formula & symmetry & case & method & result & experiment \\
\hline
TiTa3Co8 & P-4m2 & - & r2SCAN meta-GGA & density of states within about 0.4 eV of the Fermi level 1.076 states/eV per atom; spin polarisation near the Fermi level 1.89 %; largest spin moment on one atom 1.380 μB & - \\
Ag5CuSn2 & Pm & -1% uniaxial strain along [010] & r2SCAN meta-GGA & density of states within about 0.4 eV of the Fermi level 0.254 states/eV per atom; energy relative to the unstrained cell 0.395 meV/atom; uniaxial stress, positive in tension -0.914 GPa & - \\
TaRu2IrO8 & Imm2 & at 10 GPa & GGA-PBEsol & density of states within about 0.4 eV of the Fermi level 0.463 states/eV per atom & - \\
Si8C7Ge & P3m1 & at 4 GPa & rev-vdW-DF2 & density of states within about 0.4 eV of the Fermi level 0.109 states/eV per atom & - \\
Ge3Si2C7 & Cm & +2.4% biaxial strain in the (100) plane, other dimensions held & GFN1-xTB (tight binding) & density of states within about 0.4 eV of the Fermi level 0.194 states/eV per atom & - \\
Ta3NbCo8 & R3m & spins alternating (11-20) planes & GGA-PBE & density of states within about 0.4 eV of the Fermi level 1.432 states/eV per atom; largest spin moment on one atom 0.010 μB & - \\
TaV3O8 & Amm2 & -1% uniaxial strain along [010] & GGA-PBEsol & density of states within about 0.4 eV of the Fermi level 0.405 states/eV per atom; spin polarisation near the Fermi level 79.88 %; largest spin moment on one atom 1.613 μB; energy relative to the unstrained cell 0.574 meV/atom; uniaxial stress, positive in tension -1.494 GPa & - \\
BaSrO20 & P422 & -1% uniaxial strain along [110] & DFT-LDA & density of states within about 0.4 eV of the Fermi level 0.581 states/eV per atom & - \\
MoAsI & Pnma & at 6 GPa & DFT-LDA & density of states within about 0.4 eV of the Fermi level 0.525 states/eV per atom & - \\
Ca3FeN3 & P6_3/m & - & revPBE & density of states within about 0.4 eV of the Fermi level 0.285 states/eV per atom; largest spin moment on one atom 1.605 μB & - \\
TiWCN & P3 & - & TPSS & density of states within about 0.4 eV of the Fermi level 0.353 states/eV per atom & - \\
C14 Laves phase TiFe2 & P6_3/mmc & -0.8% biaxial strain in the (0001) plane & DFT-LDA & density of states within about 0.4 eV of the Fermi level 1.284 states/eV per atom; spin polarisation near the Fermi level -5.05 %; largest spin moment on one atom 0.593 μB; energy relative to the unstrained cell 2.122 meV/atom; mean in-plane stress, positive in tension -3.504 GPa & TiFe2 (P63/mmc): ordered moment = 1.4 μB (for Fe, the largest, on the 6h site, at 4 K) \\